First-principles data

| Compound | Space group | Method | Remark | Cell volume per atom [A^3/atom] | lab value |
|---|---|---|---|---|---|
| Al3GaS2Se4 | No. 1 | PBEsol | doubtful: it relaxed to a cell whose proportions differ from the given one's by over 8% | 23.6 | - |
| Cs2SrZn2S4 | C2/m | PBEsol | - | 27.0 | - |
| Fr2NiF4 | No. 139 | HSE06 | - | 26.3 | - |
| La4PdPt3P2As2O4 | No. 42 | PBEsol | - | 17.8 | - |
| 2H-WS2 | - | PET-OMAD-S+D3(BJ) (machine-learned potential) | - | 16.5 | volume 17.68 Å³/atom (diffraction) |
| Mg4Cu3Ge | No. 12 | PBEsol | - | 15.9 | - |
| RbIO2F2 | No. 29 | HSE06 | - | 19.8 | - |
| CaTaNO2 | No. 26 | AM05 | - | 12.5 | - |
| Pt6CuAgZn | No. 42 | MACE-MPA-0 (machine-learned potential) | - | 15.2 | - |
| Hf3RhCo2 | Cmmm | r2SCAN | - | 15.9 | - |
| Pt8AgAu | P2/m | r2SCAN+SOC | - | 15.6 | - |
| TiRuO3 | No. 11 | r2SCAN | - | 11.6 | - |
| Ca4BiTe2Br | No. 66 | r2SCAN | - | 32.4 | - |
| PdNi4 | No. 12 | PBEsol | - | 11.3 | - |
| BaSiGe | No. 38 | SOGGA | - | 25.4 | - |
| Y2Hf3TiRh6 | No. 107 | SevenNet-0 (machine-learned potential) | - | 18.2 | - |
| ordered Pt3Si0.25Ge0.75 | No. 8 | PET-OMat-S (machine-learned potential) | - | 15.6 | - |
| BaSrCd2Cr4O16 | No. 115 | PBEsol | - | 14.6 | - |
| tetragonal SiS2 | I-42d | WC | - | 21.5 | volume 21.34 Å³/atom (diffraction) |
| NiAgIn2 | No. 44 | r2SCAN+rVV10 | - | 18.5 | - |
| 2H-Ge | - | BLYP | - | 25.8 | Ge (Fd-3m): volume 22.64 Å³/atom (298 K, diffraction) |
| Fr4Na3LiTe4 | No. 121 | r2SCAN | - | 40.6 | - |
| cotunnite HfO2 | No. 62 | PBEsol | - | 9.7 | HfO2 (P21/c): volume 11.53 Å³/atom (diffraction) |
| SnSe | No. 11 | LDA | - | 25.3 | SnSe (Fm-3m): volume 27.27 Å³/atom (diffraction) |